Simulation summary

1. cobalt, thin film exposing the (0001) face, ~10 Å thick, outermost Co replaced by Ni: DFT (LDA) magnetic moment 1.20 μB/atom
2. La1 Lu1 O8 Ta2 (space group C2): DFT-PBEsol computed widest gap in the density of states around E_F 3.901 eV, computed energy separation between the highest filled and lowest empty states 3.901 eV
3. molybdenum disulfide, S-site Cl in a sheet, 12.5% Cl substitution: DFT-PBEsol (remark: doubtful) E_vac − E_F 4.09 eV
4. ordered HfS0.5SeTe0.5 (space group Cm), 2D sheet, 1L nanosheet: PBE+D3(BJ) cleaving energy 0.41 J/m^2
5. Bi3 Se2 Te1 (space group P3m1): rev-vdW-DF2 computed energy separation between the highest filled and lowest empty states 0.000 eV
6. FeNi4 (space group C2/m): DFT-PBE a-axis length 8.297 angstrom, b lattice parameter 2.491 angstrom, length of lattice vector c 6.134 angstrom, ρ 8.737 g/cm³, ⟨d_NN⟩ 2.490 angstrom, conventional-cell β 119.3 degrees; vs measured: Fe0.2Ni0.8 (alloy, fcc, Fm-3m): density 8.65 g/cm³ (298 K)
7. Cl1 F1 Li2 (space group P4/mmm), (110) face, 11.9 Å slab: DFT-PBEsol (remark: doubtful: the cells may differ in a second way, such as a distortion that only some of them made, so their differences needn't come from the stated change) EA 1.23 eV
8. ordered Hf1.5Zr1.5PdSi4 (space group Pm), Si-site Al (site 3 of 8), 12.5% Al substitution: DFT-r2SCAN DOS within ~0.4 eV of E_F 0.362 states/eV per atom
9. As1 Si1 Ta1 (space group P4/nmm), (100) face, 8.8 Å slab: DFT (LDA) E_vac − E_F 4.85 eV
10. ordered Sc0.5In0.5N (space group R-3m): r2SCAN+D3(BJ) computed bandgap energy 2.27 eV
11. C1 Ge1 Si2 (space group P-4m2): rSCAN (remark: doubtful: it includes the strain energy of another functional's geometry) formation energy referenced to the F-43m phases of SiGe and SiC 464.9 meV atom⁻¹
12. Pd1 Pt1 Si1 (space group I-4m2): vdW-DF-cx (remark: doubtful: it includes the strain energy of another functional's geometry) E_form -0.60 eV atom⁻¹
13. β-diplatinum silicide, (10-10) face, 16.9 Å slab: DFT (LDA) DOS within ~0.2 eV of E_F 0.231 states/eV per atom
14. Cd1 O5 Se2 (space group C2/c): DFT-PBEsol a-axis length 8.092 angstrom, b lattice parameter 11.34 angstrom, length of lattice vector c 5.934 angstrom, ρ 4.852 g/cm³, ⟨d_NN⟩ 1.776 angstrom, conventional-cell β 118.2 degrees; vs measured: a = 8.024, b = 11.319, c = 6.02 Å (on the paper's own axes)
15. Na3OCl (space group Pm-3m): DFT-HSE06 computed widest gap in the density of states around E_F 3.635 eV, computed energy separation between the highest filled and lowest empty states 3.635 eV
16. indium fluoride (space group R-3m): DFT-PBEsol arithmetic mean of the Voigt and Reuss shear moduli 35.57 GPa, E_Hill 94.66 GPa, elastic tensor component C11 142.9 GPa, elastic tensor component C12 53.99 GPa, elastic tensor component C13 83.62 GPa, elastic tensor component C33 109.7 GPa